## Zn3HgMg2 (P63/mmc, No. 194)
r2SCAN meta-GGA results
ΔEf: -0.12 eV atom⁻¹

## FePS (P21/c), temperature: 300
r2SCAN meta-GGA results
maximum directional lattice thermal conductivity at 300 K from the Boltzmann transport equation with r2SCAN: 67.20 W/mK
average lattice thermal conductivity κL at 300 K without isotope scattering (Boltzmann transport equation, r2SCAN): 68.45 W/mK
four-phonon scattering fraction for heat-carrying modes at 300 K from the Boltzmann transport equation with r2SCAN: 5 %
MFP below which phonons contribute 50% of κ_lat at 300 K (r²SCAN, BTE): 77.5 nm

## Nb5Sb4 (I4/m, No. 87)
r2SCAN, from the Fermi surface results
mean free-carrier plasma frequency ωpl: 2.69 eV

## NbWSe6 (Pm)
the learned potential PET-MAD, at its own relaxed structure and not DFT's results
V0 (MLIP-relaxed structure): 23.56 Å³/atom
ML-potential energy of formation for structures optimised with the same potential: -0.486 eV atom⁻¹
MLIP energy above competing phases (MLIP-relaxed structures): 158 meV/atom

## GaCu2Ba2 (P-3m1, No. 164)
r2SCAN meta-GGA results
ΔEf: -0.19 eV atom⁻¹

## CsNi2Te3 (P-3m1)
r2SCAN+rVV10 results
density ρ: 5.77 g/cm³
energy relative to competing phases: 44 meV/atom
energy of cohesion: 3.48 eV atom⁻¹

## CsRb(N3)2 (P4/m)
HSE06 hybrid DFT results
calculated Eg (direct): 5.45 eV
bandgap calculated with spin–orbit coupling (SOC): 5.44 eV

## GaSrSi (P-6m2, No. 187)
r2SCAN+rVV10 results
density ρ: 4.35 g/cm³
energy relative to competing phases: -7 meV/atom
energy of cohesion: 3.83 eV atom⁻¹
Fermi-level density of states: 0.32 per eV per atom

## LaHSe (P63/mmc, No. 194)
HSE06 hybrid DFT results
calculated VBM–CBM gap: 2.93 eV

## Ag3NaO2 (Ibam, No. 72)
r2SCAN meta-GGA results
volume per atom: 15.8 Å³/atom
experimental value: volume 16.00 Å³/atom (diffraction)

## B2 PdCa
DFT (PBEsol) results
logarithmic average phonon frequency ω_log: 8.9 meV
λ × mean-squared phonon energy: 28 meV²

## Al2NaGe2 (P-3m1, No. 164)
PBEsol with the coupling to phonons results
γ: 7.25 mJ/(mol K²)

## Na2O2 (P-62m, No. 189)
HSE06 hybrid DFT results
calculated Eg (direct): 4.43 eV
density ρ: 2.63 g/cm³
energy relative to competing phases: -74 meV/atom
experimental value: density 2.55 g/cm³ (293 K)

## BeIrOsRu (P4mm, No. 99)
r2SCAN meta-GGA results
density ρ: 16.59 g/cm³
energy relative to competing phases: 106 meV/atom
energy of cohesion: 6.53 eV atom⁻¹
Fermi-level density of states: 0.71 per eV per atom

## Be2RuNi (Fm-3m, No. 225)
r2SCAN meta-GGA results
magnetization M: 0.00 μ_B/atom

## TaTiCa2N4 (R-3m, No. 166)
r2SCAN meta-GGA results
density ρ: 6.43 g/cm³
energy relative to competing phases: 68 meV/atom
energy of cohesion: 6.02 eV atom⁻¹
Fermi-level density of states: 0.19 per eV per atom